DFT results

* Li2BaSn in Pmmn, no. 59: PBE volume 29 Å³ per atom
* IrBi4Br2 in I4/m, no. 87: PBE volume 38 Å³ per atom
* NaLiAg2S2 in P-4m2, no. 115: r²SCAN+rVV10 volume 19 Å³ per atom
* β-zirconium nitride iodide: r²SCAN+rVV10 volume 21 Å³ per atom
* NaAlSi2O6 in P1, no. 1, ISPIN = 1: r²SCAN volume 14 Å³ per atom [experimental value: NaAlSi2O6 (C2/c): volume = 10.02 Å³/atom (83 K, diffraction)]
* Rb5FeO4 in Pmn2_1, no. 31: r²SCAN volume 22 Å³ per atom
* Pb2CuF6 in P21: r²SCAN volume 16 Å³ per atom
* K2PtAt6 in I4/mmm, no. 139: r²SCAN+rVV10 volume 40 Å³ per atom
* Y3Co2 in Pnnm, no. 58: PBE volume 22 Å³ per atom [experimental value: volume = 22.86 Å³/atom (diffraction)]
* K2MnSnP in P-42m: r²SCAN volume 29 Å³ per atom
* quartz-type germanium(IV) oxide: r²SCAN+U+rVV10 volume 13 Å³ per atom [experimental value: volume = 13.54 Å³/atom (298 K, diffraction)]
* Ti2Cu in I4/mmm, no. 139: r²SCAN volume 15 Å³ per atom
* NbRhP in Pnma: r²SCAN volume 14 Å³ per atom
* Rb2CrF6 in P-3m1, no. 164: r²SCAN+rVV10 volume 15 Å³ per atom [experimental value: Rb2CrF6 (Fm-3m): volume = 17.20 Å³/atom (diffraction)]
* CaAg3Al2 in P6/mmm, no. 191: r²SCAN volume 20 Å³ per atom
* PrNiGe in Pnma: PBE volume 20 Å³ per atom